Calculated properties

When Ta$_2$Nb$_2$CN$_3$ [P3m1, #156] is calculated with SCAN (remark: doubtful: it includes the strain energy of another functional's geometry), the ΔH$_f$ is -1.10 eV/atom.
We ran DFT-PBE on LaPdNiGe$_2$ [P4/nmm, #129] and found that its ΔH$_f$ is -0.75 eV/atom.
When HfWV$_2$S$_8$ [P2/m, #10] is calculated with MACE-MPA-0 (machine-learned potential), the ΔH$_f$ is -0.79 eV/atom.
When PdTeSe [P3m1, #156] is calculated with optB88-vdW, the ΔH$_f$ is -0.27 eV/atom.
When Ru$_2$Co$_3$Ni$_3$ [P4mm, #99] is calculated with DFT-PBEsol (remark: doubtful: it includes the strain energy of another functional's geometry), the ΔH$_f$ is 0.18 eV/atom.
When ordered Ge$_{0.5}$Si$_{0.5}$O$_2$ [F$\bar{4}$3m, #216] is calculated with SevenNet-0 (machine-learned potential), the ΔH$_f$ is -2.19 eV/atom.
When NiFe [Pmm2, #25] is calculated with DFT (LDA), the ΔH$_f$ is 0.00 eV/atom.
Measurements on SiO2 (P3221) find a formation enthalpy of -910.7 kJ/mol (alpha quartz, single crystal, 298.15 K). We ran DFT-r2SCAN on alpha-quartz SiO$_2$ (remark: doubtful: it includes the strain energy of another functional's geometry) and found that its ΔH$_f$ is -3.06 eV/atom.
When Nb4WSi [P4/mcc] is calculated with DFT-PBE, the ΔH$_f$ is -0.06 eV/atom.
We ran DFT-r2SCAN on Pb2CoSe2Te [P3m1] (remark: doubtful: it includes the strain energy of another functional's geometry) and found that its ΔH$_f$ is -0.28 eV/atom.
We ran rSCAN on La$_2$ScAlO$_6$ [P4/mmm, #123] (remark: doubtful: it includes the strain energy of another functional's geometry) and found that its ΔH$_f$ is -3.67 eV/atom.
We ran DFT (LDA) on W$_4$N$_3$ [I4/mmm, #139] (remark: doubtful: it includes the strain energy of another functional's geometry) and found that its ΔH$_f$ is -0.28 eV/atom.
When CdCu5O6 [Cm] is calculated with DFT-PBE (remark: doubtful), the ΔH$_f$ is -0.58 eV/atom.
When Ti$_3$C$_2$Cr [P6$_3$/mmc, #194] is calculated with DFT-PBEsol, the ΔH$_f$ is -0.49 eV/atom.
When WSeTe [P$\bar{3}$m1, #164] (P$\bar{3}$m1 chemical order, 0% hetero-pairs) is calculated with rev-vdW-DF2, the ΔH$_f$ is -0.27 eV/atom.
We ran rev-vdW-DF2 on Ge$_2$SbBiTe$_5$ [P3m1, #156] and found that its ΔH$_f$ is -0.14 eV/atom.
We ran PET-OMat-S (machine-learned potential) on Ga$_2$AlP$_3$ [P3m1, #156] and found that its ΔH$_f$ is -0.49 eV/atom.
When KTlCrO$_3$ [Cmcm, #63] is calculated with PBE+U, the ΔH$_f$ is -1.66 eV/atom.
We ran PBE+U on IrCr2O6 [P42/mnm] and found that its ΔH$_f$ is -1.83 eV/atom.
We ran PET-OMAD-S (machine-learned potential) on Cd$_2$AsCl [R$\bar{3}$m, #166] and found that its ΔH$_f$ is -0.33 eV/atom.
Measurements on ScPt3 (Pm-3m) find a formation enthalpy of -380 kJ/mol. When L12 ScPt$_3$ [Pm$\bar{3}$m, #221] is calculated with AM05 (remark: doubtful: it includes the strain energy of another functional's geometry), the ΔH$_f$ is -1.04 eV/atom.
When Zr$_2$Mo$_3$Co [P6$_3$/mmc, #194] is calculated with DFT-PBE, the ΔH$_f$ is -0.14 eV/atom.
When a nanosheet of NbO$_2$ is calculated with DFT-PBE, the ΔH$_f$ is -2.28 eV/atom.
We ran rev-vdW-DF2 on ordered NbS$_{0.5}$SeTe$_{0.5}$ [P3m1, #156] and found that its ΔH$_f$ is -0.83 eV/atom.
Experimentally, GeBi2Te4 (R-3m) has a formation enthalpy of -114 kJ/mol. When GeBi$_2$Te$_4$ [I$\bar{4}$m2, #119] is calculated with DFT (LDA) (remark: doubtful: it includes the strain energy of another functional's geometry), the ΔH$_f$ is -0.01 eV/atom.
We ran PET-OMat-S (machine-learned potential) on BeMg$_3$Hg$_3$S$_7$ [R3m, #160] and found that its ΔH$_f$ is -0.74 eV/atom.
When Dy3Fe6Co5B4 [P6/mmm] is calculated with DFT-PBE, the ΔH$_f$ is -0.33 eV/atom.
We ran DFT-PBE on Ba$_2$PNbO$_6$ [P4/mmm, #123] and found that its ΔH$_f$ is -2.37 eV/atom.
We ran DFT-PBE on MoNi$_2$P$_{12}$ [C2/c, #15] and found that its ΔH$_f$ is -0.25 eV/atom.
When Ti$_4$CrFe$_2$Pt [R3m, #160] is calculated with DFT-r2SCAN (remark: doubtful: it includes the strain energy of another functional's geometry), the ΔH$_f$ is -0.35 eV/atom.
When Y$_4$MnO$_7$ [C2/m, #12] is calculated with PBE+U, the ΔH$_f$ is -3.52 eV/atom.
When ordered In$_{0.5}$Ga$_{0.5}$Se$_{0.5}$Te$_{0.5}$ [Cm, #8] is calculated with PET-MAD-S 1.6 (machine-learned potential) (remark: doubtful: it includes the strain energy of another functional's geometry), the ΔH$_f$ is -0.46 eV/atom.